At the mBEEF level, a neutral yttrium vacancy defect (site 2 of 3) in yttrium zirconium nitride Y5Zr3N8 (R-3m, no. 166) (32-site supercell) shows a density of states within about 0.4 eV of the Fermi energy of 0.134 states/eV per atom.
According to HISS, neutral titanium on the germanium site in titanium vanadium germanide Ti2VGe2 (P4/mbm, no. 127) (30-site supercell) has a density of states within about 0.4 eV of the Fermi energy of 0.426 states/eV per atom.
At the DFT-PBEsol level, the Ta-Nb-Fe-Ga compound Ta2NbFe8Ga (P3m1, no. 156) (remark: doubtful) shows a density of states within about 0.4 eV of the Fermi energy of 1.196 states/eV per atom, a spin polarisation of the electronic states near the Fermi level of -3.47 % and a maximum site-projected spin moment of 1.191 μB.
At the DFT-r2SCAN level, manganese incorporated on the cobalt sublattice (next to 12 Co) in cobalt boride Co23B6 (Fm-3m, no. 225) (on 1 of 23 sublattice sites) shows a density of states within about 0.4 eV of the Fermi energy of 0.817 states/eV per atom, a spin polarisation of the electronic states near the Fermi level of -56.24 %, a cell spin magnetic moment of 36.46 μB and a maximum site-projected spin moment of 3.532 μB.
According to DFT-PBEsol, mercury incorporated on the aluminum sublattice (next to 6 Al and 8 Cu) in Co-Cu-Al compound CoCu3Al4 (P4/mmm, no. 123) (on 1 of 16 sublattice sites) has a density of states within about 0.4 eV of the Fermi energy of 0.289 states/eV per atom, a spin polarisation of the electronic states near the Fermi level of -6.83 %, a cell spin magnetic moment of 1.786 μB and a maximum site-projected spin moment of 0.485 μB.
According to r²SCAN+SOC, neutral aluminum on the niobium site (site 1 of 2) in Nb4AlC2P (P-6m2, no. 187) (32-site supercell) has a density of states within about 0.4 eV of the Fermi energy of 0.368 states/eV per atom.
At the optB88-vdW level, TiW6 (R-3m) shows a density of states within about 0.4 eV of the Fermi energy of 0.470 states/eV per atom.
According to DFT-r2SCAN, a neutral Al-on-Sc antisite in ScAg3Al2 (P63/mmc) (36-atom cell) has a density of states within about 0.4 eV of the Fermi energy of 0.404 states/eV per atom.
According to DFT-PBEsol, a neutral vanadium vacancy defect in vanadium iron gallium selenide V3FeGaSe8 (R3m, no. 160) (26-site supercell) (remark: doubtful) has a density of states within about 0.4 eV of the Fermi energy of 0.418 states/eV per atom, a spin polarisation of the electronic states near the Fermi level of -19.36 %, a cell spin magnetic moment of 3.103 μB and a maximum site-projected spin moment of 0.946 μB.
According to DFT-r2SCAN, the hafnium cobalt tin antimonide Hf8Co4SnSb3 (Cm, no. 8) has a density of states within about 0.4 eV of the Fermi energy of 0.620 states/eV per atom and a mixing enthalpy with respect to P21/m Hf2CoSn and P21/m Hf2CoSb of 0.229 meV per atom.
At the DFT-HSE06 level, cadmium incorporated on the tin sublattice (next to 3 Cu and 3 Ni) in Ni-Au-Cu-Sn compound Ni2AuCuSn4 (P-3m1, no. 164) (on 1 of 16 sublattice sites) shows a density of states within about 0.4 eV of the Fermi energy of 0.344 states/eV per atom.
According to optB88-vdW, ordered Ti3Te0.5Se0.5 (Pm-3, no. 200) has a density of states within about 0.4 eV of the Fermi energy of 1.371 states/eV per atom, a highest Γ-point phonon frequency of the simulation cell of 287.1 cm-1 and a mixing enthalpy with respect to Pm-3n Ti3Te and Pm-3n Ti3Se of 13.86 meV per atom.
According to DFT-r2SCAN, the lutetium tungsten oxide LuWO4 (P2/c, no. 13) has a density of states within about 0.4 eV of the Fermi energy of 0.383 states/eV per atom.
According to v2-sregTM, a neutral selenium vacancy defect (site 2 of 2) in Pt3SSe2Te3 (Cm, no. 8) (27-site supercell) has a density of states within about 0.4 eV of the Fermi energy of 0.339 states/eV per atom.
At the DFT-HSE06 level, a neutral O vacancy (site 2 of 3) in Mn3TeO8 (C2/m) (36-atom cell) (remark: not the ground state) shows a density of states within about 0.4 eV of the Fermi energy of 0.028 states/eV per atom, a spin polarisation of the electronic states near the Fermi level of 100 %, a cell spin magnetic moment of 33 μB and a maximum site-projected spin moment of 3.548 μB.
At the DFT-PBEsol level, a neutral aluminum vacancy defect in yttrium aluminum selenide Y4AlSe2 (P21/m, no. 11) (28-site supercell) (remark: doubtful: it relaxed to a cell whose proportions differ from the given one's by over 8%) shows a density of states within about 0.4 eV of the Fermi energy of 0.757 states/eV per atom.
According to DFT-PBEsol, neutral copper on the calcium site (next to 6 Au and 2 Cu) in Ca-Au-Cu compound Ca6Au5Cu (C2/m, no. 12) (36-site supercell) has a density of states within about 0.4 eV of the Fermi energy of 0.587 states/eV per atom.
According to SCAN+rVV10, molybdenum incorporated on the silicon sublattice in Ti3C2Si MAX phase (on 1 of 8 sublattice sites) has a density of states within about 0.4 eV of the Fermi energy of 0.339 states/eV per atom.
Measurements on Fe2AlB2 (Cmmm) find an ordered moment of 1 μB (orthorhombic AlFe2B2 type, powder, for Fe, magnetometry). According to DFT-PBEsol, Fe2AlB2 MAB phase has a density of states within about 0.4 eV of the Fermi energy of 0.497 states/eV per atom, a spin polarisation of the electronic states near the Fermi level of -5.64 % and a maximum site-projected spin moment of 1.187 μB.
According to DFT-PBEsol, a neutral B interstitial in TaWRu6 (P4/mmm) (32-atom cell) has a density of states within about 0.4 eV of the Fermi energy of 0.891 states/eV per atom.
At the mBEEF level, a neutral strontium vacancy defect in strontium lanthanum iron oxide Sr3LaFe4O12 (Im-3m, no. 229) (40-site supercell) shows a density of states within about 0.4 eV of the Fermi energy of 0.178 states/eV per atom and a maximum site-projected spin moment of 3.352 μB.
At the DFT-r2SCAN level, neutral ruthenium on the rhodium site (next to 12 Rh) in Ru-Rh compound RuRh7 (Fm-3m, no. 225) (32-site supercell) shows a density of states within about 0.4 eV of the Fermi energy of 1.240 states/eV per atom.
At the r²SCAN+rVV10 level, tin incorporated on the gallium sublattice in Co-Ga compound Co7Ga (Fm-3m, no. 225) (on 1 of 4 sublattice sites) shows a density of states within about 0.4 eV of the Fermi energy of 0.754 states/eV per atom, a spin polarisation of the electronic states near the Fermi level of -61.70 %, a cell spin magnetic moment of 47.26 μB and a maximum site-projected spin moment of 1.915 μB.
According to BEEF-vdW, the Fe-Co-Pd compound Fe2Co19Pd9 (P31m, no. 157) (small pair separation) has a density of states within about 0.4 eV of the Fermi energy of 1.004 states/eV per atom, a spin polarisation of the electronic states near the Fermi level of -68.83 %, a cell spin magnetic moment of 40.94 μB and a maximum site-projected spin moment of 2.907 μB.
When SrRuO3 (Pnma) is measured, the ordered moment is 1.4 μB (for Ru, neutron powder diffraction). At the DFT-HSE06 level, tetragonal SrRuO3 (I4/mcm, no. 140) shows a density of states within about 0.4 eV of the Fermi energy of 0.177 states/eV per atom, a spin polarisation of the electronic states near the Fermi level of -99.11 % and a maximum site-projected spin moment of 1.260 μB.
At the BEEF-vdW level, lead incorporated on the tin sublattice (site 2 of 2) in copper tin antimonide CuSn2Sb3 (Cc, no. 9) (on 1 of 12 sublattice sites) shows a density of states within about 0.4 eV of the Fermi energy of 0.181 states/eV per atom.
According to MS-PBEl, Ta substituting for V (site 3 of 4) in V2Nb2C3Si (P3m1) (8.33% Ta) has a density of states within about 0.4 eV of the Fermi energy of 0.514 states/eV per atom.
At the DFT (LDA) level, SrCo2O3 (Cmmm) shows a density of states within about 0.4 eV of the Fermi energy of 0.923 states/eV per atom, a spin polarisation of the electronic states near the Fermi level of -67.24 % and a maximum site-projected spin moment of 1.474 μB.
According to DFT-PBEsol, a substitutional yttrium impurity in rhombohedral Bi (on 1 of 32 sublattice sites) (remark: doubtful) has a density of states within about 0.4 eV of the Fermi energy of 0.288 states/eV per atom.
According to DFT-HSE06, a neutral sulfur interstitial in copper zinc chromium sulfide CuZnCr4S8 (F222, no. 22) (28-site supercell) has a density of states within about 0.4 eV of the Fermi energy of 0.175 states/eV per atom, a spin polarisation of the electronic states near the Fermi level of 64.03 %, a cell spin magnetic moment of 22 μB and a maximum site-projected spin moment of 2.888 μB.
At the rev-vdW-DF2 level, arsenic incorporated on the silicon sublattice (site 2 of 3) in strontium palladium zinc silicide Sr2Pd3ZnSi4 (P-4m2, no. 115) (with 25% arsenic) shows a density of states within about 0.4 eV of the Fermi energy of 0.432 states/eV per atom.
At the WC level, the Ti-Pt-Zn compound TiPt6Zn (P4/mmm, no. 123) shows a density of states within about 0.4 eV of the Fermi energy of 0.592 states/eV per atom.